Simulation summary

Experiment gives Li2MnO3 (C2/m) an optical gap of 2.03 eV (roughly, at an unstated temperature, from the optical absorption edge). Calculations on layered Li2MnO3 (C2/m) with DFT-PBEsol yield a calculated widest gap near the Fermi level of 1.833 eV and a calculated gap between filled and empty levels of 1.833 eV.

Calculations on a neutral Si vacancy defect (Vac_Si) (site 2 of 2) in ordered Sn1.5Ge0.5SiN4 (Pm) (28-atom host supercell) with DFT-HSE06 (remark: doubtful) yield a calculated widest gap near the Fermi level of 0.476 eV.

Calculations on Ga5AlP5As (Pm) with PBE+D3(BJ) yield a calculated widest gap near the Fermi level of 1.453 eV and a calculated gap between filled and empty levels of 1.453 eV.

When AgAlO2 (β, cristobalite type) is measured, the band gap is 2.95 eV. Calculations on 2H delafossite silver aluminium oxide with r2SCAN+D4 yield a calculated widest gap near the Fermi level of 1.995 eV and a calculated gap between filled and empty levels of 1.995 eV.

With PBE+D3(BJ), we obtain for O substituting for S (site 3 of 3) in HfZrSe3S3 (Pm) (1 in 12) a calculated widest gap near the Fermi level of 0.204 eV and a calculated gap between filled and empty levels of 0.204 eV.

Calculations on ordered Sn0.25Si0.75C (P3m1) with DFT-PBE yield a calculated widest gap near the Fermi level of 1.065 eV and a calculated gap between filled and empty levels of 1.065 eV.

Calculations on neutral B on the Al site (B_Al) (site 2 of 2) in InAlBN3 (Cm) (36-atom host supercell) with HSE06@PBE yield a calculated widest gap near the Fermi level of 1.970 eV and a calculated gap between filled and empty levels of 1.970 eV.

Calculations on a neutral Te vacancy in In4TeSeS2 (P3m1) (32-atom cell) with PBE0@PBE yield a calculated widest gap near the Fermi level of 1.523 eV and a calculated gap between filled and empty levels of 1.523 eV.

Measurements on unstrained ZnGa2Se4 (defect chalcopyrite, I-4) find a band gap of 2.2 eV (298 K, approximate). With AM05, we obtain for ZnGa2Se4 (zinc selenogallate) (I-4) (+3% biaxial strain in the (001) plane) a calculated widest gap near the Fermi level of 1.214 eV and a calculated gap between filled and empty levels of 1.214 eV.

In the lab, Si0.5Ge0.5 (alloy, amorphous) shows an optical gap of 1.43 eV (film, hydrogenated a-Si,Ge:H, about 50 at.% Ge, magnetron sputtered, Tauc plot). With DFT-HSE06, we obtain for ordered Si0.5Ge0.5 (P1) a calculated widest gap near the Fermi level of 1.200 eV and a calculated gap between filled and empty levels of 1.200 eV.

In the lab, undoped SrHfO3 (cubic perovskite, Pm-3m) shows a band gap of 6.1 eV. Calculations on La substituting for Sr (La_Sr) in tetragonal perovskite strontium hafnium oxide (on 1 of 6 sublattice sites) with DFT (LDA) yield a calculated widest gap near the Fermi level of 4.182 eV and a calculated gap between filled and empty levels of 0.000 eV.

With PBE0@PBE, we obtain for a neutral O vacancy defect (Vac_O) in KReO4 (potassium tetraoxorhenate(VII)) (C2/c) (24-atom host supercell) (remark: doubtful) a calculated widest gap near the Fermi level of 4.075 eV.

With DFT-r2SCAN, we obtain for I substituting for S (I_S) (next to 1 Pt and 2 Zr) in a sheet of ZrPtS2Se2 (8.33% I doping) a calculated widest gap near the Fermi level of 0.420 eV and a calculated gap between filled and empty levels of 0.420 eV.

With DFT-PBEsol, we obtain for F substituting for O (F_O) (next to 1 Si) in ordered Sn0.5Si0.5O2 (Cmmm) (doped with 12.5% fluorine and biaxially strained by +0.8% in the (001) plane (tetragonal {001})) a calculated widest gap near the Fermi level of 0.479 eV and a calculated gap between filled and empty levels of 0.000 eV.

With DFT-r2SCAN, we obtain for a neutral In-on-Sr antisite in NaSrIn3P4 (P-43m) (36-atom cell) a calculated widest gap near the Fermi level of 0.500 eV and a calculated gap between filled and empty levels of 0.000 eV.

Calculations on ordered Ge1.5Si1.5N4 (C2) with HSE06@PBE yield a calculated widest gap near the Fermi level of 4.525 eV and a calculated gap between filled and empty levels of 4.525 eV.

With DFT (LDA), we obtain for ordered CdS0.25Se0.75 (R3m) a calculated widest gap near the Fermi level of 0.355 eV and a calculated gap between filled and empty levels of 0.355 eV.

Calculations on dolomite-type BaB2TiO6 with DFT-HSE06 yield a calculated widest gap near the Fermi level of 4.172 eV and a calculated gap between filled and empty levels of 4.172 eV.

In the lab, MgZn2O3 (alloy, P63mc) shows a band gap of 3.99 eV (film, optical transmission). With HSE06@PBE, we obtain for a neutral Mg-on-Zn antisite (site 3 of 4) in MgZn2O3 (Cm) (36-atom cell) a calculated widest gap near the Fermi level of 3.374 eV and a calculated gap between filled and empty levels of 3.374 eV.

With AM05, we obtain for a neutral Al-on-As antisite in InAlPAs (Cc) (32-atom cell) (remark: doubtful: the moment doesn't fit the electron count, so bands are partly filled on this k-mesh) a calculated widest gap near the Fermi level of 0.444 eV and a calculated gap between filled and empty levels of 0.000 eV.

With HSE06@PBE, we obtain for BeZnSe2 (P3m1) a calculated widest gap near the Fermi level of 3.242 eV and a calculated gap between filled and empty levels of 3.242 eV.

With DFT-PBEsol, we obtain for a neutral Cu vacancy in sulvanite Cu3NbS4 (P-43m) (32-atom cell) a calculated widest gap near the Fermi level of 1.633 eV and a calculated gap between filled and empty levels of 0.000 eV.

When Mg0.5Zn0.5O (alloy, P63mc) is measured, the band gap is 4.5 eV (film). Calculations on ordered Mg0.5Zn0.5O (R3m) (+3% biaxial epitaxial strain on (0001), i.e. {111} referred to the cubic parent cell) with PBE0@PBE yield a calculated widest gap near the Fermi level of 3.974 eV and a calculated gap between filled and empty levels of 3.974 eV.

With DFT (LDA), we obtain for Sn substituting for As (Sn_As) (next to 4 Al) in indium gallium aluminum arsenide InGaAl4As6 (P2) (on 1 of 12 sublattice sites) a calculated widest gap near the Fermi level of 0.425 eV and a calculated gap between filled and empty levels of 0.000 eV.

Calculations on N substituting for O (N_O) (site 1 of 3) in MgZnGeO4 (C2/m) (6.25% N doping) with HSE06@PBE yield a calculated widest gap near the Fermi level of 1.975 eV, a calculated gap between filled and empty levels of 1.283 eV, a net spin moment of the cell of 1 μB and a largest spin moment on one atom of 0.202 μB.

When unstrained Si (phase not stated) is measured, the band gap is 1.1 eV (indirect, bulk). Calculations on Si (elemental silicon) (R-3m) (+1% biaxial strain in the (111) plane) with DFT-HSE06 (remark: doubtful: the k-points may have missed a band edge, or a crossing of bands) yield a calculated widest gap near the Fermi level of 1.187 eV and a calculated gap between filled and empty levels of 1.187 eV.

With DFT (LDA), we obtain for GeSi5 (C2/m) a calculated widest gap near the Fermi level of 0.259 eV and a calculated gap between filled and empty levels of 0.259 eV.

As measured, undoped Bi2S3 (Pnma) has a band gap of 1.3 eV (direct). With r2SCANh, we obtain for Sb substituting for S (Sb_S) (3-fold site) in Bi2S3 (bismuth sulphide) (R-3m) (4.76% Sb doping) a calculated widest gap near the Fermi level of 0.662 eV and a calculated gap between filled and empty levels of 0.000 eV.

Calculations on Nb substituting for W (Nb_W) (next to 5 S and 1 Se) in W3S5Se (Cm) (on 1 of 9 sublattice sites) with GFN1-xTB (tight binding) yield a calculated widest gap near the Fermi level of 1.339 eV and a calculated gap between filled and empty levels of 0.000 eV.

Experimentally, undoped SnO2 (tetragonal, P42/mnm) has a band gap of 3.6 eV. With mBJ, we obtain for a neutral interstitial F atom (F_i) in cassiterite (tin(IV) oxide) (24-atom host supercell) a calculated widest gap near the Fermi level of 1.653 eV and a calculated gap between filled and empty levels of 1.653 eV.

With DFT-PBE, we obtain for a neutral In vacancy defect (Vac_In) (next to 1 As and 3 P) in In2AlP2As (P3m1) (24-atom host supercell) (remark: doubtful) a calculated widest gap near the Fermi level of 0.656 eV.

Calculations on SnSi6C7 (R3m) with WC yield a calculated widest gap near the Fermi level of 0.572 eV and a calculated gap between filled and empty levels of 0.572 eV.